Calculated properties

With vdW-DF, we obtain for ordered Mg0.5Zn0.5Se0.75Te0.25 (No. 6) a volume per atom of 28.5 Å³/atom.
Calculations on TiSiC2 (P3m1) (+3% biaxial strain in the (0001) plane) with MACE-MPA-0+D3(BJ) (machine-learned potential) yield a volume per atom of 12.1 Å³/atom.
Calculations on C4Ta3V (No. 11) with PET-OMAD-S (machine-learned potential) yield a volume per atom of 10.4 Å³/atom.
With PET-OMAD-S (machine-learned potential), we obtain for HgN2Sn2 (No. 99) a volume per atom of 19.6 Å³/atom.
With MACE-MPA-0 (machine-learned potential), we obtain for K3O4Sb (No. 217) a volume per atom of 20.5 Å³/atom.
Calculations on InGa4AsSb4 (R3m) (-2% biaxial strain in the (0001) plane) with PBEsol yield a volume per atom of 27.8 Å³/atom.
With PET-OMat-S (machine-learned potential), we obtain for AgAu6RbS4 (No. 8) (uniaxial [010] strain of -2%) a volume per atom of 27.2 Å³/atom.
With PBEsol, we obtain for B2 RhAl (Pm-3m) a volume per atom of 13.1 Å³/atom.
When NbC (Fm-3m) is measured, the volume is 11.16 Å³/atom (diffraction). With PBEsol, we obtain for NbC (P63/mmc) a volume per atom of 11.6 Å³/atom.
Measurements on unstrained LaPb3 (Pm-3m) find a volume of 29.52 Å³/atom (diffraction). With PET-OMAD-S (machine-learned potential), we obtain for L12 LaPb3 (Pm-3m) (-2% biaxial strain in the (001) plane) a volume per atom of 29.4 Å³/atom.
In experiments on InS (Pnnm), the volume is 23.29 Å³/atom (diffraction). Calculations on indium monosulfide (No. 194) (initially P63/mmc) with optB86b-vdW yield a volume per atom of 26.6 Å³/atom.
With rev-vdW-DF2, we obtain for NbReS8W2 (No. 25) (under biaxial strain of -0.8% in the (010) plane) a volume per atom of 17.6 Å³/atom.